First-principles data

Y2Te2Se, sheet, two layers, parallel, Te over Y
functional: r2SCAN+D3(BJ)-ATM
ionization energy: 6.14 eV

orthorhombic TiGeSi (F222, #22)
functional: optB88-vdW
remark: doubtful: it includes the strain energy of another functional's geometry
formation energy: -0.38 eV/atom

In2SeS, sheet
functional: DFT-HSE06
theoretical smallest direct gap: 2.703 eV

rhombohedral Hf3Zr3AlSn (R3, #146), 1 + 1 superlattice
functional: PET-OMat-S (machine-learned potential)
bulk modulus: 98 GPa

tetragonal AgCuSn (I4/mmm, #139)
functional: DFT-PBEsol
density of states within about 0.4 eV of the Fermi level: 0.332 states/eV per atom

CuAu-ordered Ga2AsP, 1 + 1 superlattice
functional: DFT (LDA)
bulk modulus: 84 GPa

monoclinic MoReS2Se2 (Cm, #8)
functional: PBE+D3(BJ)
mean distance from Se to its 3 nearest neighbours: 2.542 Å

InBiPBr, sheet, two layers, turned 180°, Bi over P
functional: PBE+D3(BJ)
remark: doubtful
density of states within about 0.2 eV of the Fermi level: 0.204 states/eV per atom

InGaTe2, sheet
functional: HSE06@PBE
remark: doubtful
electron affinity: 3.71 eV

CoCl2, sheet, two layers, parallel, Cl over a deeper Cl
functional: DFT-PBEsol
electron affinity: 5.70 eV

NiAs-type MoN (P63/mmc, #194)
functional: DFT-PBE
volume: 10.1 Å³/atom
measured: MoN (P63mc): volume = 10.01 Å³/atom (diffraction)

HfZrTa2Se8 (P2/m)
functional: DFT (LDA)
density of states within about 0.4 eV of the Fermi level: 0.412 states/eV per atom

tetragonal Ba2TaSnO6 (P4/mmm, #123), 2 + 2 superlattice
functional: MACE-MPA-0 (machine-learned potential)
volume: 14.6 Å³/atom

orthorhombic MnFeCoNi (Pmmm, #47), 2 + 2 superlattice
functional: WC
net magnetic moment: 1.87 μB/atom
measured: MnFeCoNi (fcc, Fm-3m): saturation moment per atom = 0.19 μB (as-cast, not at 0 K)

cubic SrZrO3
functional: GLLB-SC
remark: doubtful
hole mass (harmonic mean over directions): 1.575 m_e

tetragonal BaSrZrSnO6 (P4mm, #99), 1 + 1 superlattice
functional: DFT-PBEsol
volume: 14.1 Å³/atom

WS2, sheet, two layers, parallel, S over S
functional: SevenNet-l3i5+D3(BJ) (machine-learned potential)
binding energy of the two layers: 0.400 J/m²

orthorhombic MoGeSi (Cmmm, #65)
functional: DFT-PBEsol
formation energy: -0.37 eV/atom

MoSeTe, sheet
functional: DFT-r2SCAN
remark: doubtful: it includes the strain energy of another functional's geometry
formation energy: -0.50 eV/atom

Mg6O4SeS (P-3m1), 1 + 1 superlattice
functional: SevenNet-l3i5 (machine-learned potential)
bulk modulus: 118 GPa

tetragonal VNbO4 (I-4m2, #119)
functional: DFT-PBEsol
theoretical band gap: 0.00 eV

In3GaTe2S2 (P3m1)
functional: SCAN
remark: doubtful: it includes the strain energy of another functional's geometry
formation energy: -0.53 eV/atom

CrMoN2 (P63/mmc)
functional: DFT-PBEsol
theoretical band gap: 0.00 eV

trigonal AgGaTe2 (P3m1, #156)
functional: DFT (LDA)
density of states within about 0.4 eV of the Fermi level: 0.309 states/eV per atom